ordered ScIn0.5Ga2Al0.5As4 in Pm, No. 6 | HSE06 hybrid DFT | volume 25.1 Å³ per atom
YFe2Ga2C (yttrium iron gallium carbide) in P4/mmm, No. 123, point defect Zr_Y, 1 in 4 | r2SCAN meta-GGA | density of states within about 0.4 eV of the Fermi level 0.537 states/eV per atom
BiSb2As5Te6 in Pm, No. 6 | DFT-LDA (remark: doubtful: it relaxed to a cell whose proportions differ from the given one's by over 8%) | volume 27.3 Å³ per atom
cadmium iodide (CdI2) in P-3m1, No. 164, two-dimensional crystal, 4 layers | HSE06+D3 | cleavage energy 0.14 J/m²
Y4Zn3Sn intermetallic in R-3m, No. 166, (10-10) facet, 5.8 Å film | DFT (PBEsol) | density of states within about 0.2 eV of the Fermi level 1.036 states/eV per atom
PdNi7 intermetallic in R-3m, No. 166 | MS-PBEl (remark: doubtful: it includes the strain energy of another functional's geometry) | formation energy 0.05 eV per atom
(0 1 0)-oriented ordered Mg0.25Zn0.75S surface in Cm, No. 8, 9.6 Å film | HSE06 hybrid DFT | calculated smallest direct gap 3.851 eV; vs measured: Mg0.25Zn0.75S (alloy, P63mc): band gap 3.95 eV (film, 300 K, optical transmission)
K3TiTa2O9 (potassium titanium tantalum oxide) in P-3m1, No. 164, neutral point defect O_i, 30-atom cell, from the pure elements | HSE06 hybrid DFT (remark: doubtful: it includes the strain energy of another functional's geometry) | formation energy 0.74 eV
TiFeCoGa intermetallic in F-43m, No. 216, neutral point defect Vac_Fe, 32-atom cell | DFT (PBEsol) | density of states within about 0.4 eV of the Fermi level 0.512 states/eV per atom
copper aluminum ditelluride (CuAlTe2) in Pm, No. 6, two-dimensional crystal, 2 layers | r²SCAN+D3(BJ) | electron affinity 3.31 eV
Cd3Zn4S4Se3 in R3m, No. 160 | r2SCAN meta-GGA | lattice constant a 4.025 Å | lattice constant c 69.88 Å
SnGeSeTe in R3m | r2SCAN meta-GGA | volume 28.2 Å³ per atom
Y3Ir2Pd intermetallic in Cmmm, No. 65, neutral point defect Pd_Ir, 24-atom cell, from the pure elements | optB88-vdW (remark: doubtful: it includes the strain energy of another functional's geometry) | formation energy -0.06 eV
(0 1 0)-oriented ordered Mg0.5Zn0.5Se surface in Pmc2_1, No. 26, 21.3 Å film | r2SCAN meta-GGA | surface energy 0.49 J/m²
Sr2Au2Bi intermetallic, slab model of the (110) surface, about 14 Å thick (on the ordered crystal's own axes), with Ca for the outermost Sr | DFT (PBEsol) (remark: doubtful) | work function 3.12 eV
rubidium difluoroiodate (RbIO2F2) in Pca2_1, No. 29, neutral point defect Vac_F (3-fold site), 24-atom cell | TASK | net spin moment of the cell 1 μB | largest spin moment on one atom 0.371 μB
Mn3VCr3Ru in Pmmm | DFT (PBEsol) (remark: doubtful) | Poisson's ratio (Hill average) 0.302 | longitudinal speed of sound in a polycrystal 6.049 km/s | transverse speed of sound in a polycrystal 3.221 km/s | elastic Debye temperature 471.7 K
ZrMoTe4 (zirconium molybdenum telluride) in Cm, No. 8, two-dimensional crystal, 2 layers | r²SCAN+rVV10 (remark: doubtful: the average over energy may be far from the value at the Fermi level itself, and can even change the other way) | density of states within about 0.2 eV of the Fermi level 0.524 states/eV per atom
ordered ZnS0.625Se0.125Te0.25 in P3m1, No. 156, neutral point defect Se_S (site 2 of 5), 48-atom cell, from the pure elements | r2SCAN meta-GGA (remark: doubtful: it includes the strain energy of another functional's geometry) | formation energy 0.25 eV
FeIr3 in Pm-3m, Mg substituting for Fe, 1 in 8 | DFT (PBEsol) (remark: doubtful) | density of states within about 0.4 eV of the Fermi level 1.119 states/eV per atom | spin polarisation near the Fermi level 15.03 % | net spin moment of the cell 9.158 μB | largest spin moment on one atom 2.438 μB
Cu2HfSe3 (copper hafnium selenide) in P2_1/m, No. 11, two-dimensional crystal, 1 layer | rVV10 | cleavage energy 0.39 J/m²
Cu2InSeS2 in Cc, No. 9 | BEEF-vdW | density of states within about 0.4 eV of the Fermi level 0.489 states/eV per atom
Fe13SnGe2 (iron tin germanide) in P4/mmm, No. 123 | SCAN+rVV10 (remark: doubtful: it includes the strain energy of another functional's geometry) | formation energy -0.08 eV per atom
ordered NbW0.25Mo0.75 in P4/mmm, No. 123, point defect Ta_Mo (site 1 of 2), 1 in 12 | r2SCAN meta-GGA | density of states within about 0.4 eV of the Fermi level 0.739 states/eV per atom